GGA-PBE gives ZnMnO3 (#161) a net magnetic moment μ of 0.00 μB per atom.

PET-OMat, on slabs that it relaxed and DFT didn't predicts that strontium metatantalate (#123) has an area-weighted surface energy ⟨γ⟩ from the Wulff construction (MLIP-relaxed slabs, no DFT relaxation) of 0.82 J/m², an area fraction of the dominant facet family in the Wulff shape (slabs relaxed by MLIP only) of 44 %, a Wulff shape flatness (slabs relaxed with an MLIP only) of 1, an equilibrium morphology elongation from slabs optimized solely with a machine-learned force field of 1.33 and a Wulff shape sphericity from slabs relaxed only with a machine-learned potential of 0.87.

r2SCAN+D4 gives (SCl3)(PCl6) (#143) a ρ of 1.54 g/cm3.

r²SCAN predicts that Gd3Bi (#221) has a largest atomic magnetic moment of 7.82 μB, a magnetization of 2.38 T, an abs(P(E_F)) of 71 % and a FM stabilisation energy against the most favourable competing order of 50.6 meV per magnetic atom.

r²SCAN gives K3SrGaSn3 (#9) a net magnetic moment μ of 0.00 μB per atom.

r2SCAN+U gives FeSb3O8 (Amm2) (remark: the magnetic order is undecided) a largest atomic magnetic moment of 3.90 μB, a magnetization of 0.02 T, an abs(P(E_F)) of 60 % and a FM stabilisation energy against the most favourable competing order of -3 meV per magnetic atom.

r²SCAN predicts that K2Au7As4 (#5) has a net magnetic moment μ of 0.00 μB per atom.

GGA-PBE gives HfNbTe (#129) a net magnetic moment μ of 0.00 μB per atom.

r²SCAN predicts that BaMnSbP (#129) has a ρ of 5.33 g/cm3, a ΔE vs. competing phases of 54 meV per atom, a cohesive energy per atom of 3.74 eV atom⁻¹ and an electronic density of states at the Fermi level N(E_F) of 0.06 per eV per atom.

G0W0 with the Bethe-Salpeter equation (from r2SCAN) predicts that cristobalite-like boron phosphate (remark: estimated for the indirect exciton, with the direct one at 10.24 eV) has a calculated optical bandgap at the G0W0/BSE level of 9.98 eV.

DD-RSH-CAM gives K2Li2TiS4 (P42/mcm) a calculated DD-RSH-CAM direct–fundamental gap difference E_g,dir − E_g of 0.00 eV.

r²SCAN gives ordered CsIn0.5Al0.5H3 (#12) a ρ of 3.07 g/cm3, a ΔE vs. competing phases of 15 meV per atom and a cohesive energy per atom of 2.41 eV atom⁻¹.

When Na2SnS3 (α (low-temperature), monoclinic, C2/c) is measured, the density is 3.43 g/cm³ (calculated from X-ray cell). r²SCAN gives Na2SnS3 (#9) a ρ of 2.90 g/cm3, a ΔE vs. competing phases of 59 meV per atom and a cohesive energy per atom of 3.35 eV atom⁻¹.

In experiments on LuNi (Pnma), the formation enthalpy is -95 kJ/mol (give or take 0.023, by high-temperature direct synthesis calorimetry). GGA-PBE predicts that LuNi (P63/mmc) has a formation enthalpy of -0.39 eV atom⁻¹.

GGA-PBE predicts that Fe2O2(CO3) (#44) has a formation enthalpy of -1.23 eV atom⁻¹.

GW (G0W0@r2SCAN) gives RbK2Au3As2 (R-3m) (start: r²SCAN) a calculated bandgap energy of 1.67 eV.